Computed values

HSE06 predicts that ZnCa3Te4 [No. 215] has a computed band gap of 2.6 eV.
an optimally tuned hybrid with spin-orbit coupling predicts that delafossite silver aluminate [No. 166] has a computed band gap of 3.5 eV. As measured, AgAlO2 (R-3m) has a band gap of 3.2 eV (3-layer polytype, powder, diffuse reflectance).
HSE06 predicts that Ta2FeBa3O9 [No. 164] has a computed band gap of 2.3 eV.
an optimally tuned hybrid with spin-orbit coupling predicts that Cu2S3 [No. 43] has a computed band gap of 1.7 eV.
vdW-DF3-opt2 predicts that Rb2N2Cl [No. 12] has a computed band gap of 0.0 eV.
r2SCANh predicts that BaNb6O16 [Amm2] has a computed band gap of 2.9 eV.
HSE06 gives ordered Sn0.875Ge0.125O2 [No. 71] a computed band gap of 2.9 eV.
HSE06 predicts that SnGe4O9 [C2] has a computed band gap of 4.7 eV.